Task: estimate the r2SCAN result for the (110) surface of GdHg (Pm-3m).
Answer: ΔE_ads of undissociated NH3 at the r²SCAN level -0.92 eV

Q: What does r2SCAN+rVV10, with faces that a learned potential relaxed and DFT didn't give for In2BiAs (I-42d) (face: (0 0 1))?
A: The formation energy of a 5 nm nanoparticle from MLIP-relaxed slabs (no DFT relaxation) is -0.033 eV/atom.

Task: estimate the r2SCANh result for rock-salt HfN (Fm-3m).
Answer: cell volume per atom 11.5 Å³/atom
In experiments on HfN (Fm-3m), the volume is 11.53 Å³/atom (diffraction).

Task: estimate the PBEsol result for Ni7PtSi8 (P-1).
Answer: rigidity modulus 86 GPa and Young's modulus of elasticity 225 GPa